Simulation summary

As₂Te₃ (arsenic telluride) in #12, nanosheet, 1 ML by HSE06@PBE => electron affinity 3.9 eV
Pb₅S₄Te(110) surface in #87, 13.4 Å thick layer by GGA-PBEsol => surface energy σ 0.3 J m⁻²
GaPO₄ (gallium phosphate) in #82, (100) surface plane, 7.4 Å thick layer by GGA-PBEsol => calculated band-gap energy 3.2 eV [measured: bulk GaPO4 (P3121): band gap 7.1 eV]
AuCaAs in #194, neutral Va_As, 24-atom supercell by GGA-PBE (remark: doubtful: the moment doesn't fit the electron count, so bands are partly filled on this k-mesh) => total magnetization of the cell 0.618 μ_B, maximum spin magnetic moment on a single atom 0.068 μ_B
ZrGe in Fm-3m, (001) surface, 16.2 Å film by PET-OMat-S (machine-learned potential) => surface energy σ 0.9 J m⁻²
GaInS₂ in #160 by LDA (remark: doubtful: it includes the strain energy of another functional's geometry) => formation enthalpy -0.7 eV atom⁻¹
Ru (ruthenium), (111)-oriented slab, thickness ≈ 11 Å, Cu substituted for the outermost Ru by GGA-PBEsol => work function φ 4.8 eV
HfWO4 in P-1 by PET-OMAD-S (machine-learned potential) => cell volume per atom 11 Å³/atom
hcp gold(0001) surface, 17.0 Å thick layer by GGA-PBEsol => surface energy σ 1.0 J m⁻² [measured: Au (Fm-3m): mean surface energy 1.41 J/m² (near melting point)]
diamond-cubic germanium, neutral Geᵢ, 32-atom supercell by GGA-PBE (remark: doubtful: the moment doesn't fit the electron count, so bands are partly filled on this k-mesh) => total magnetization of the cell 0.616 μ_B, maximum spin magnetic moment on a single atom 0.026 μ_B
Sn₂AuPd₃ in #164, neutral Va_Au, pure-element reservoirs, 36-atom supercell by GGA-PBEsol => E_f 0.5 eV
CdHgAsI in R3m, neutral Hg vacancy, 28-atom cell, from the pure elements by GGA-PBE => E_f 0.9 eV